DFT results

claudetite II (As2O3) [P21/c]
functional: r2SCAN
bulk modulus: 15 GPa
experiment: bulk modulus 15.4 GPa (fitted together with its high-pressure forms, by compression)

Be1 Ge1 N4 Si1 Zn1 [Pmn21]
functional: HSE06
computed bandgap: 4.67 eV

S1 Se1 Te2 W2 [P21/c]
functional: r2SCAN+rVV10
magnetic moment per atom: 0.00 Bohr magnetons per atom

beta-Si3N4, neutral Si monovacancy
functional: r2SCAN
net moment change per monovacancy (ΔM_vac): 0.00 μ_B

AgMgGaSe3 [Cm], (51-2) surface
functional: r2SCAN+rVV10
surface energy γ: 0.52 J/m2

orthorhombic NaTaO3 [Pnma]
functional: HSE06
computed smallest valence-to-conduction band separation at the same k-point: 4.21 eV
experiment: band gap 4.0 eV (orthorhombic perovskite)

Al12 Co1 Ir2 La12 Ni9 (10-1) surface [Pm]
functional: RPBE
remark: on the La3CoNi2 side of (10−1), next to Co
E_a(CH4(g) dissociative adsorption, RPBE): 0.72 eV
CH4 dissociation TS energy (RPBE): 0.72 eV

Fe3ZnC [R-3m], (0001) surface
functional: r2SCAN
electron work function: 5.00 eV

C7 Pt1 Re2 W6 [P-6m2]
functional: r2SCAN
formation enthalpy: -0.12 eV per atom

Bi2 Nb4 Ta19 [P4/mmm]
functional: r2SCAN
atomic volume: 19.4 A^3/atom

As1 Mo3 Ta1 W10 [P4/nmm]
functional: r2SCAN
atomic volume: 16.0 A^3/atom

Cu1 P3 Si2 [Imm2], neutral Cu monovacancy
functional: r2SCAN
net moment change per monovacancy (ΔM_vac): 0.00 μ_B

LiMgVO4 [Cmcm]
functional: HSE06
computed smallest valence-to-conduction band separation at the same k-point: 5.20 eV
experiment: band gap 3.43 eV (powder, UV-Vis diffuse reflectance)

Ir1 Mg2 O8 Sb1 Sn1 [C2]
functional: HSE06
computed smallest valence-to-conduction band separation at the same k-point: 2.96 eV
crystal density: 6.57 g/cm³
ΔE vs. competing phases: 40 meV/atom

As14 Au14 Ba13 [P-3]
functional: r2SCAN
magnetic moment per atom: 0.00 Bohr magnetons per atom

Cu2 Fe1 S3 (010) surface [Cc]
functional: r2SCAN
surface energy γ: 0.57 J/m2

Cd1 La2 O2 Se2 [P42/nmc]
functional: r2SCAN
formation enthalpy: -2.66 eV per atom

In1 N2 Pa1 [R-3m]
functional: HSE06
computed bandgap: 1.30 eV

Na4Al3Ge3HO12 [P-43n]
functional: derived from HSE06, and from the study of self-trapping (r2SCAN, with the carrier's self-interaction removed), with any spin-orbit correction
computed band gap (including any spin-orbit correction) minus the self-trapped hole level depth: 2.54 eV

Be1 Cd1 Te4 Zn2 [I-42m], H in an interstitial position
functional: r2SCAN+rVV10, against HSE06's band edges
E_C − E_D: 1.60 eV
acceptor CTL w.r.t. VBM: 0.92 eV
deepest defect level measured from the nearest band edge: 0.92 eV
ΔE_form(H_i, q = +1) at the VBM: 1.23 eV

Ag3ThO4 [Pm-3n]
functional: r2SCAN
crystal density: 9.02 g/cm³
ΔE vs. competing phases: 383 meV/atom
cohesive energy of the solid: 4.52 eV per atom
Fermi-level density of states: 0.30 per eV per atom

YPd [Pnma], (101) surface
functional: r2SCAN
surface energy γ: 1.24 J/m2

Ir3 O14 Pb4 Pt1 [R-3m]
functional: the RPA on formation and cohesion (on r2SCAN's orbitals)
random-phase-approximation (RPA) formation energy: -0.96 eV per atom
E_coh (RPA): 4.31 eV per atom

Cs2SiSe3 [C2/m]
functional: r2SCAN+rVV10
magnetic moment per atom: 0.00 Bohr magnetons per atom